Calculations on Mg4Ir10CoNiB4 (space group P4/m) with GGA-PBEsol yield a calculated density of 14.46 g/cc, a mean nearest-neighbour (NN) spacing of 2.276 Å, a lattice constant a of 9.315 Å, a lattice constant c of 2.887 Å, a mean bond length at the Ni site for 8-fold coordination of 2.535 Å and a mean bond length at the Co site for 8-fold coordination of 2.544 Å.
With GGA-PBEsol, we obtain for Sn2SeS (space group P4/mmm) a calculated density of 5.799 g/cc, a mean nearest-neighbour (NN) spacing of 2.922 Å, a mean bond length at the Se site for 6-fold coordination of 2.922 Å and a mean bond length at the S site for 6-fold coordination of 2.922 Å.
Calculations on Be2CdZnTe2Se2 (space group Cm) with GGA-PBEsol yield a calculated density of 5.417 g/cc, a mean nearest-neighbour (NN) spacing of 2.369 Å, a lattice constant a of 13.49 Å, a b-axis lattice constant of 4.003 Å, a lattice constant c of 7.016 Å and a lattice parameter β (conventional cell) of 99.78 deg.
With r²SCAN, we obtain for Hf3ZrMoWN6 (space group R3) a calculated density of 12.08 g/cc, a mean nearest-neighbour (NN) spacing of 2.230 Å, a lattice constant a of 5.216 Å, a lattice constant c of 17.34 Å, a mean bond length at the Mo site for 6-fold coordination of 2.247 Å and a mean bond length at the W site for 6-fold coordination of 2.221 Å.
With GGA-PBEsol, we obtain for LaGdY10 (space group Cm) a calculated density of 5.200 g/cc, a mean nearest-neighbour (NN) spacing of 3.491 Å, a lattice constant a of 7.183 Å, a b-axis lattice constant of 11.28 Å, a lattice constant c of 9.509 Å and a lattice parameter β (conventional cell) of 100.9 deg.
Calculations on GeLu2TiO6 (space group R3) with LDA yield a calculated density of 7.653 g/cc, a mean nearest-neighbour (NN) spacing of 1.979 Å, a lattice constant a of 5.332 Å, a lattice constant c of 14.97 Å and a mean bond length at the Lu site for 6-fold coordination of 2.195 Å.
Calculations on K4MgNi3F12 (space group Im-3m) with r²SCAN (remark: not the ground state) yield a calculated density of 3.804 g/cc, a mean nearest-neighbour (NN) spacing of 2.158 Å, a lattice constant a of 7.992 Å, a mean bond length at the Ni site for 6-fold coordination of 2.003 Å and a mean bond length at the Mg site for 6-fold coordination of 1.983 Å.
With GGA-PBEsol, we obtain for Ca4SeS3 (space group Pm-3m) a calculated density of 3.019 g/cc, a mean nearest-neighbour (NN) spacing of 2.846 Å, a lattice constant a of 5.693 Å, a mean bond length at the S site for 6-fold coordination of 2.846 Å and a mean bond length at the Se site for 6-fold coordination of 2.846 Å.
Calculations on Sr3Zn6As2PSb3 (space group P31m) with GGA-PBEsol yield a calculated density of 5.584 g/cc, a mean nearest-neighbour (NN) spacing of 2.665 Å, a lattice constant a of 7.469 Å, a lattice constant c of 7.395 Å, a mean bond length at the As site for 4-fold coordination of 2.601 Å and a mean bond length at the P site for 4-fold coordination of 2.503 Å.
Calculations on AlSe (space group C2/m) with r²SCAN+D3(BJ) yield a calculated density of 3.350 g/cc, a mean nearest-neighbour (NN) spacing of 2.450 Å and a mean bond length at the Al site for 4-fold coordination of 2.485 Å.
With GGA-PBEsol, we obtain for ScAl5In2N8 (space group P2/m) a calculated density of 5.556 g/cc, a mean nearest-neighbour (NN) spacing of 2.079 Å, a lattice constant a of 5.218 Å, a b-axis lattice constant of 3.014 Å, a lattice constant c of 10.06 Å and a lattice parameter β (conventional cell) of 99.95 deg.
With GGA-PBE, we obtain for Al5In3P6As2 (space group C2) a calculated density of 3.612 g/cc, a mean nearest-neighbour (NN) spacing of 2.440 Å, a lattice constant a of 23.59 Å, a b-axis lattice constant of 5.722 Å, a lattice constant c of 5.721 Å and a lattice parameter β (conventional cell) of 103.9 deg.
With rev-vdW-DF2, we obtain for Ge4SeS3 (space group R3m) a calculated density of 4.522 g/cc, a mean nearest-neighbour (NN) spacing of 2.557 Å, a lattice constant a of 7.674 Å, a lattice constant c of 10.06 Å, a mean bond length at the Se site for 3-fold coordination of 2.691 Å and a mean bond length at the S site for 3-fold coordination of 2.547 Å.
Calculations on NaAg3Ta2Sb2O12 (space group R3) with GGA-PBE yield a calculated density of 7.745 g/cc, a mean nearest-neighbour (NN) spacing of 2.084 Å, a lattice constant a of 5.552 Å, a lattice constant c of 27.57 Å, a mean bond length at the Ag site for 3-fold coordination of 2.405 Å and a mean bond length at the Na site for 3-fold coordination of 2.407 Å.
With GGA-PBEsol, we obtain for Sc5In3N8 (space group Cmm2) a calculated density of 6.031 g/cc, a mean nearest-neighbour (NN) spacing of 2.227 Å, a lattice constant a of 6.444 Å, a b-axis lattice constant of 9.082 Å, a lattice constant c of 6.410 Å and a mean bond length at the In site for 6-fold coordination of 2.312 Å.
With GGA-PBEsol, we obtain for Fe3Ru (space group Pm-3m) (remark: doubtful) a calculated density of 10.33 g/cc, a mean nearest-neighbour (NN) spacing of 2.481 Å, a lattice constant a of 3.509 Å, a mean bond length at the Ru site for 12-fold coordination of 2.481 Å and a mean bond length at the Fe site for 12-fold coordination of 2.481 Å.
With GGA-PBEsol, we obtain for FeAsS (space group P21/c) a calculated density of 6.491 g/cc, a mean nearest-neighbour (NN) spacing of 2.224 Å, a lattice constant a of 5.661 Å, a b-axis lattice constant of 5.593 Å, a lattice constant c of 5.684 Å and a lattice parameter β (conventional cell) of 112.2 deg. Measurements on it find a density of 6.2 g/cm³ (arsenopyrite, X-ray density) and a = 5.761, b = 5.684, c = 5.767 Å (single crystal, 298 K, single-crystal X-ray diffraction, on the paper's own axes).
With r²SCAN, we obtain for GaAl3Sb2As2 (space group Pm) a calculated density of 4.347 g/cc, a mean nearest-neighbour (NN) spacing of 2.517 Å, a lattice constant a of 6.878 Å, a b-axis lattice constant of 4.180 Å, a lattice constant c of 7.229 Å and a lattice parameter β (conventional cell) of 90.03 deg.
Calculations on rhombohedral ScF3 (space group R-3c) with GGA-PBEsol yield a calculated density of 2.609 g/cc, a mean nearest-neighbour (NN) spacing of 2.010 Å, a lattice constant a of 5.681 Å, a lattice constant c of 13.93 Å and a mean bond length at the Sc site for 6-fold coordination of 2.010 Å. When it is measured, the density is 2.62 g/cm³.
Calculations on Ta4Nb2AsPC4 (space group Cm) with r²SCAN yield a calculated density of 10.37 g/cc, a mean nearest-neighbour (NN) spacing of 2.205 Å, a lattice constant a of 11.27 Å, a b-axis lattice constant of 5.999 Å, a lattice constant c of 5.793 Å and a lattice parameter β (conventional cell) of 119.6 deg.
With GGA-PBEsol, we obtain for L12 FeNi3 (space group Pm-3m) a calculated density of 9.077 g/cc, a mean nearest-neighbour (NN) spacing of 2.466 Å, a lattice constant a of 3.488 Å, a mean bond length at the Fe site for 12-fold coordination of 2.466 Å and a mean bond length at the Ni site for 12-fold coordination of 2.466 Å. In experiments on FeNi3 (Pm-3m), a = 3.545 Å (diffraction).
Calculations on Ge2SbGaTeSe4 (space group P3m1) with rVV10 yield a calculated density of 5.562 g/cc, a mean nearest-neighbour (NN) spacing of 2.822 Å, a lattice constant a of 4.075 Å, a lattice constant c of 16.20 Å, a mean bond length at the Te site for 3-fold coordination of 2.738 Å and a mean bond length at the Se site for 3-fold coordination of 2.849 Å.
Calculations on MgZnTi2O6 (space group R3) with GGA-PBE yield a calculated density of 4.411 g/cc, a mean nearest-neighbour (NN) spacing of 1.917 Å, a lattice constant a of 5.109 Å, a lattice constant c of 14.06 Å, a mean bond length at the Zn site for 6-fold coordination of 2.155 Å and a mean bond length at the Mg site for 6-fold coordination of 2.121 Å.
Calculations on Hf2ZrSiO8 (space group I-4) with GGA-PBEsol yield a calculated density of 7.949 g/cc, a mean nearest-neighbour (NN) spacing of 1.882 Å, a lattice constant a of 4.934 Å, a lattice constant c of 10.37 Å, a mean bond length at the Si site for 4-fold coordination of 1.671 Å and a mean bond length at the Zr site for 4-fold coordination of 2.025 Å.
Calculations on LaSbO4 (space group Cmc21) with GGA-PBEsol yield a calculated density of 6.628 g/cc, a mean nearest-neighbour (NN) spacing of 2.039 Å, a lattice constant a of 3.970 Å, a b-axis lattice constant of 14.67 Å, a lattice constant c of 5.585 Å and a mean bond length at the Sb site for 6-fold coordination of 1.990 Å.
Calculations on Si2CSn (space group Cm) with r²SCAN yield a calculated density of 4.484 g/cc, a mean nearest-neighbour (NN) spacing of 2.078 Å, a lattice constant a of 15.04 Å, a b-axis lattice constant of 3.211 Å, a lattice constant c of 9.192 Å and a lattice parameter β (conventional cell) of 110.7 deg.
With GGA-PBEsol, we obtain for Sn3Si2CGe4 (space group Imm2) a calculated density of 5.324 g/cc, a mean nearest-neighbour (NN) spacing of 2.287 Å, a lattice constant a of 3.992 Å, a b-axis lattice constant of 19.91 Å, a lattice constant c of 5.610 Å and a mean nearest-neighbour (NN) separation for silicon of 1.893 Å.
Calculations on Mg6Al3BS12 (space group Pm) with GGA-PBE yield a calculated density of 2.308 g/cc, a mean nearest-neighbour (NN) spacing of 2.244 Å, a lattice constant a of 6.032 Å, a b-axis lattice constant of 11.08 Å, a lattice constant c of 6.709 Å and a lattice parameter β (conventional cell) of 93.29 deg.
Calculations on AlIn2GaP4 (space group P-42m) with r²SCAN yield a calculated density of 4.083 g/cc, a mean nearest-neighbour (NN) spacing of 2.424 Å, a lattice constant a of 5.666 Å, a lattice constant c of 5.704 Å and a mean bond length at the P site for 4-fold coordination of 2.461 Å.
With GGA-PBE, we obtain for In4P3N (space group P-43m) a calculated density of 4.998 g/cc, a mean nearest-neighbour (NN) spacing of 2.380 Å, a lattice constant a of 5.730 Å, a mean bond length at the P site for 4-fold coordination of 2.558 Å and a mean bond length at the N site for 4-fold coordination of 2.274 Å.
With GGA-PBEsol, we obtain for MgCdAl2Ga2O8 (space group Imm2) a calculated density of 5.159 g/cc, a mean nearest-neighbour (NN) spacing of 1.956 Å, a lattice constant a of 5.867 Å, a b-axis lattice constant of 5.981 Å, a lattice constant c of 8.404 Å and a mean bond length at the Ga site for 6-fold coordination of 2.006 Å.
With r²SCAN, we obtain for In2Ga3AlSb5As (space group Cm) a calculated density of 5.324 g/cc, a mean nearest-neighbour (NN) spacing of 2.629 Å, a lattice constant a of 22.72 Å, a b-axis lattice constant of 4.372 Å, a lattice constant c of 7.219 Å and a lattice parameter β (conventional cell) of 90.02 deg.